Calculations on (H3O)(HF)F in P21/c with HSE06 yield a calculated smallest direct gap of 9.76 eV and a calculated band gap with SOC of 9.50 eV.

Calculations on BaMoF6 in R-3 with HSE06 yield a calculated smallest direct gap of 2.37 eV.

Calculations on Ca(N3)2 in Fddd with HSE06 yield a calculated smallest direct gap of 4.76 eV and a calculated band gap with SOC of 4.76 eV.

Calculations on Rb2MoAs2O9 in P-1 with HSE06 yield a calculated smallest direct gap of 4.35 eV and a calculated band gap with SOC of 4.33 eV.

With HSE06, we obtain for Ca3SbP in R3c a calculated smallest direct gap of 2.00 eV, a calculated band gap with SOC of 1.94 eV and a calculated Eg^dir (with SOC) of 1.94 eV.

With HSE06, we obtain for C9H20Cl2O4Ti in P-1 a calculated smallest direct gap of 4.18 eV and a calculated band gap with SOC of 4.18 eV.

Calculations on C6H4O2N2 in P-1 with HSE06 yield a calculated smallest direct gap of 2.72 eV and a calculated band gap with SOC of 2.68 eV.

With HSE06, we obtain for LiAgPbBr4 in Imma a calculated smallest direct gap of 3.91 eV, a calculated band gap with SOC of 3.32 eV and a calculated Eg^dir (with SOC) of 3.45 eV.

Calculations on TlNiBr3 in Pnma with r2SCAN+U+rVV10 yield a calculated smallest direct gap of 1.92 eV and a calculated band gap with SOC of 1.85 eV.

Calculations on Sm3CuGeS7 in P63 with HSE06 (remark: 4f levels left out) yield a calculated smallest direct gap of 2.90 eV.

Calculations on C10H10BrO5P in P-1 with HSE06 yield a calculated smallest direct gap of 3.36 eV and a calculated band gap with SOC of 3.33 eV.

Calculations on CuPdSbS3 in P212121 with HSE06 yield a calculated smallest direct gap of 1.34 eV, a calculated band gap with SOC of 1.31 eV and a calculated Eg^dir (with SOC) of 1.31 eV.

With r2SCAN+rVV10, we obtain for Cs2RbYBr6 in P21/c a calculated smallest direct gap of 5.03 eV.

Calculations on RbHgSbSe3 in P21/c with r2SCAN+rVV10 yield a calculated smallest direct gap of 1.65 eV and a calculated band gap with SOC of 1.31 eV. Measurements on it find a band gap of 1.7 eV (powder, diffuse reflectance).

With HSE06, we obtain for RbNaGa2Cl8 in R-3 a calculated smallest direct gap of 6.08 eV and a calculated band gap with SOC of 6.04 eV.

Calculations on InI3 in C2/c with r2SCAN+rVV10 yield a calculated smallest direct gap of 1.72 eV and a calculated band gap with SOC of 1.59 eV. Experiment gives InI3 (P21/c) a band gap of 2.71 eV (powder, diffuse reflectance).

Calculations on LiMnP2S6 in C2/c with HSE06 yield a calculated smallest direct gap of 1.16 eV.

Calculations on Cs6Au5Br in C2/m with r2SCAN yield a calculated smallest direct gap of 2.73 eV and a calculated band gap with SOC of 2.67 eV.

Calculations on AlN in F-43m with GW (G0W0 from r2SCAN) yield a calculated smallest direct gap of 6.30 eV, a QP weight at the VBM of 0.80 and a Z factor at the conduction band edge of 0.84. As measured, AlN (F-43m) has a smallest direct gap of 5.93 eV (film, spectroscopic ellipsometry).

With HSE06, we obtain for RaAmO3 in R-3c a calculated smallest direct gap of 2.74 eV.

Calculations on Y2GeMoO8 in I-4 with GW (G0W0 from r2SCAN) yield a calculated smallest direct gap of 4.71 eV, a QP weight at the VBM of 0.76, a Z factor at the conduction band edge of 0.78, a calculated band gap with SOC of 4.61 eV and a calculated Eg^dir (with SOC) of 4.71 eV.

With r2SCAN, we obtain for Ba2Ca(VO)2(PO4)4 in Pc a calculated smallest direct gap of 2.06 eV.

Calculations on C16H19BrO3S in P-1 with HSE06 yield a calculated smallest direct gap of 4.20 eV and a calculated band gap with SOC of 4.20 eV.

With HSE06, we obtain for anticotunnite Li2O a calculated smallest direct gap of 7.48 eV and a calculated band gap with SOC of 7.48 eV. When Li2O (Fm-3m) is measured, the band gap is 8.0 eV (single crystal).

With HSE06, we obtain for C4H12N2O8SeU in C2/m a calculated smallest direct gap of 4.40 eV, a calculated band gap with SOC of 4.10 eV and a calculated Eg^dir (with SOC) of 4.12 eV.

Calculations on Sr3SnBr8 in C222 with HSE06 yield a calculated smallest direct gap of 4.39 eV, a calculated band gap with SOC of 4.11 eV and a calculated Eg^dir (with SOC) of 4.27 eV.

With r2SCAN+rVV10, we obtain for Cs3TiCl7 in P4/mbm a calculated smallest direct gap of 2.06 eV.

With HSE06, we obtain for Rb2Y2HfSe6 in C2/m a calculated smallest direct gap of 2.93 eV, a calculated band gap with SOC of 2.23 eV and a calculated Eg^dir (with SOC) of 2.91 eV.

Calculations on KPdHCl6 in P-1 with r2SCAN+rVV10 yield a calculated smallest direct gap of 1.29 eV.

With r2SCAN+rVV10, we obtain for C4H12N2O13Si6 in C2/c a calculated smallest direct gap of 5.67 eV.

With HSE06, we obtain for SmCuS2 in P21/c (remark: 4f levels left out) a calculated smallest direct gap of 2.10 eV.

With HSE06, we obtain for C9H11N3O2S in P-1 a calculated smallest direct gap of 2.93 eV and a calculated band gap with SOC of 2.80 eV.